Computed values

When NaCl-type indium(II) telluride (under 1.5 GPa pressure) is calculated with rSCAN, the mean atomic volume is 29.3 Å³ per atom. In experiments on InTe (Fm-3m) at ambient pressure, the volume is 29.22 Å³/atom (diffraction). When Ba₂UCrO₆ (Fm3̄m, #225) is calculated with r2SCAN meta-GGA, the mean atomic volume is 14.4 Å³ per atom. When ZrTi₃C₂Se₂ (P3m1, #156) is calculated with GGA-PBEsol, the mean atomic volume is 13.8 Å³ per atom. We ran PET-MAD-S 1.6 (machine-learned potential) on Nb2Sn3Ge (Fdd2) (+2.4% uniaxial strain along [001]) and found that its mean atomic volume is 21.5 Å³ per atom. When Re2IrNi3Ga2 (P-4m2) is calculated with SevenNet-l3i5 (machine-learned potential) (remark: doubtful: it relaxed to a cell whose proportions differ from the given one's by over 8%), the mean atomic volume is 13.2 Å³ per atom. We ran GGA-PBEsol on Sr₂GeF₈ (C2/m, #12) and found that its mean atomic volume is 14.8 Å³ per atom. We ran r2SCAN meta-GGA on Tl₂LiGaF₆ (Fm3̄m, #225) and found that its mean atomic volume is 13.7 Å³ per atom. We ran CHGNet 0.3.0+D3(BJ) (machine-learned potential) on C2H4N2O2 (P21/c) and found that its mean atomic volume is 9.1 Å³ per atom. Experimentally, C2H4N2O2 (P21/c) has a volume of 9.30 Å³/atom (diffraction).